formula  space group  case  functional  remark  result  observed
monoclinic GaTe  C2/m  -  GGA-PBEsol  -  highest Γ-point phonon frequency including LO-TO splitting 278 cm⁻¹  -
La10OSe14  I41/acd  -  rev-vdW-DF2  -  ΔH_f -2.2 eV/atom  -
triclinic TlSbS2  -  -  r²SCAN+rVV10, corrected for spin-orbit coupling  -  calculated smallest direct gap 1.45 eV  smallest direct gap 1.69 eV (300 K, reflectivity)
O'3-NaNiO2  C2/m  -  HSE06+D3  -  calculated energy band gap 2.5 eV  -
YbB6  Pm-3m  -  vdW-DF2  -  calculated energy band gap 0.0 eV  band gap 0.32 eV (cubic hexaboride (CsCl-type arrangement), single crystal, 30 K, ARPES with K-dosing and non-parabolic dispersion fits)
IrAs3  Im-3  -  SCAN  -  shear modulus of a randomly oriented polycrystal 99.8 GPa; isotropic Young's modulus 245 GPa; isotropic Poisson ratio ν 0.228; C11 295 GPa; C12 77.4 GPa; C13 77.4 GPa  -
B4C  Cm  -  DFT-LDA  of the electrons alone, at long wavelengths  refractive index 2.65; double refraction 0.0354  B4C (R-3m): refractive index 3.19 (at 18500 nm)
PdCrO2  R-3m  -  HSE06+D3  in its own antiferromagnetic order  magnetic moment 0.0 μB per atom  -
matlockite-type BaClF  P4/nmm  -  r²SCAN+rVV10  -  lattice parameter a 4.375 Å; c-axis lattice parameter 7.189 Å  a = 4.39, c = 7.23 Å (E0_1 type)
Th3Si2  P4/mbm  -  HSEsol  -  magnetic moment 0.0 μB per atom  -
Zn3In2S6  P3m1  after r2SCAN+rVV10 structural relaxation  an optimally tuned hybrid with spin-orbit coupling  -  calculated energy band gap 1.1 eV  band gap 2.8 eV (optical absorption)
olivine Co2SiO4  -  -  r²SCAN+D3  D3 may have made this false  lattice parameter a 10.192 Å; cell parameter along the b axis 5.971 Å; c-axis lattice parameter 4.784 Å  a = 10.296, b = 5.998, c = 4.781 Å (diffraction, on the paper's own axes)
URu2Si2  I4/mmm  -  BLYP  -  U spin magnetic moment m_s 2.03 μ_B  ordered moment 0.03 μB (for U, low temperature ordered moment)
CeCu2Si2  I4/mmm  -  rVV10  -  volume 17 Å3/atom  volume 16.59 Å³/atom (198 K, diffraction)
CsCeCdSe3  Cmcm  -  revPBE+D3  -  lattice parameter a 4.359 Å; cell parameter along the b axis 15.808 Å; c-axis lattice parameter 11.313 Å  a = 4.388, b = 15.758, c = 11.424 Å (153 K, diffraction, on the paper's own axes)
defect chalcopyrite HgGa2Se4  -  -  AM05  -  lattice parameter a 5.780 Å; c-axis lattice parameter 10.866 Å  a = 5.715, c = 10.78 Å (defect chalcopyrite, 298 K)
gamma-AgI  -  -  GGA-PBEsol  -  volume 34 Å3/atom  volume 34.31 Å³/atom (diffraction)
B2 TiNi  -  -  r²SCAN+D4  -  lattice parameter a 2.982 Å  a = 3.01 Å (A2, probably ordered as B2 type)
carobbiite (KF)  -  -  HSE  -  calculated energy band gap 8.1 eV  band gap 10.7 eV (rocksalt)
Heusler LiPd2Ge  Fm-3m  -  MS2  -  ΔH_f -0.6 eV/atom  -
K3SmGa3B12S12I  P6322  -  vdW-DF-cx  -  ΔH_f -0.8 eV/atom  -
BaCuTeF  P4/nmm  -  r²SCANh  -  calculated smallest direct gap 1.88 eV  band gap 2.3 eV
GGG (Gd3Ga5O12)  -  -  GGA-PBE  -  C33 246 GPa; C44 80.0 GPa; C66 80.0 GPa  C44 90.3 GPa (garnet, single crystal, 293 K)
Cr5B3  I4/mcm  -  r²SCANh  -  Cr spin magnetic moment m_s 1.39 μ_B  -